HSE06 run on CaMnO2 (I4_1/amd, #141) finished: computed bandgap = 3.79 eV
PBE+D3(BJ) run on BiSb3Te6 (Cm, #8), +3% biaxial (100) strain at constant perpendicular cell length finished: computed bandgap = 0.00 eV [measured: unstrained BiSb3Te6 (alloy, R-3m): band gap 0.17 eV (FTIR absorption edge)]
GW (G0W0 from PBE) run on tetragonal cuprous iodide, +2% [110] uniaxial strain finished: computed bandgap = 2.27 eV [measured: unstrained CuI (F-43m): band gap 2.95 eV (298 K)]
GW (G0W0 from PBE) run on tetragonal zirconium oxide, -1% isotropic strain within the (001) plane finished: computed bandgap = 5.65 eV [measured: unstrained ZrO2 (tetragonal, P42/nmc): band gap 5.8 eV]
r²SCAN run on Co2PdSi6 (P-3m1) finished: computed bandgap = 0.00 eV
PBEsol run on Hf2LaO7Sc (C2, #5) finished: computed bandgap = 4.08 eV
r²SCAN run on ordered CoGe0.25Si0.75 (R3, #146), -1% [11-20] uniaxial strain finished: computed bandgap = 0.00 eV
SCAN run on rock-salt InN (Fm-3m), started as rocksalt finished: computed bandgap = 0.36 eV [measured: InN (P63mc): band gap 0.68 eV (300 K, direct)]
PBE0@PBE run on GeHf2O8Sn (Cmmm, #65) finished: computed bandgap = 4.56 eV
GLLB-SC run on WTeO6 (R-3), +1% biaxial strain in the (0001) plane finished: computed bandgap = 3.06 eV
GW (G0W0 from PBE) run on ordered AlP0.5Sb0.5 (R3m, #160), -0.5% isotropic strain within the (0001) plane finished: computed bandgap = 1.17 eV
r²SCAN run on S3TaTl (Pnma, #62), +2.25% uniaxial deformation along [100], cell otherwise fixed finished: computed bandgap = 0.87 eV [measured: unstrained S3TaTl (chain structure of edge-sharing double octahedra, Pnma): band gap 0.78 eV (powder, optical measurement)]
rev-vdW-DF2 run on O3Pb2Sn (P2_1/m, #11), -1.2% [100] uniaxial strain finished: computed bandgap = 0.48 eV
HSE06@PBE run on WO3 (Pm-3m), -3% biaxial strain in the (110) plane, other dimensions held finished: computed bandgap = 2.16 eV [measured: unstrained WO3 (P21/c): band gap 2.75 eV]
WC run on N2ScY (Cm, #8) finished: computed bandgap = 0.00 eV
LDA run on BiOI, sheet finished: computed bandgap = 1.55 eV
HSE06@PBE run on Li2TaNbO6 (R-3), +0.8% uniaxial strain along [1-100] finished: computed bandgap = 4.71 eV
PBE run on zinc-blende beryllia, -0.8% isotropic strain within the (111) plane finished: computed bandgap = 6.85 eV [measured: unstrained BeO (wurtzite, P63mc): band gap 10.5 eV (approximate value)]
PBE0 run on CdMnSe2 (Cm), +0.75% uniaxial strain along [001] finished: computed bandgap = 2.86 eV
HSE06@PBE run on ordered Ba0.25Ca0.75O (C2/m, #12), -1.5% isotropic strain within the (010) plane finished: computed bandgap = 4.67 eV
PBE+D3 run on copper(II) oxide (P4_2/mmc, #131), +1.2% [001] uniaxial strain finished: computed bandgap = 0.00 eV
HSE06 run on Se (P3121), -0.75% biaxial strain in the (0001) plane finished: computed bandgap = 1.04 eV [measured: unstrained Se (P3121): band gap 1.86 eV]
HSE03 run on Ge2S5Sc2 (P-3m1, #164) finished: computed bandgap = 1.24 eV
vdW-DF2 run on CMoNTi (P3m1, #156), in the ZrMoCN lattice finished: computed bandgap = 0.00 eV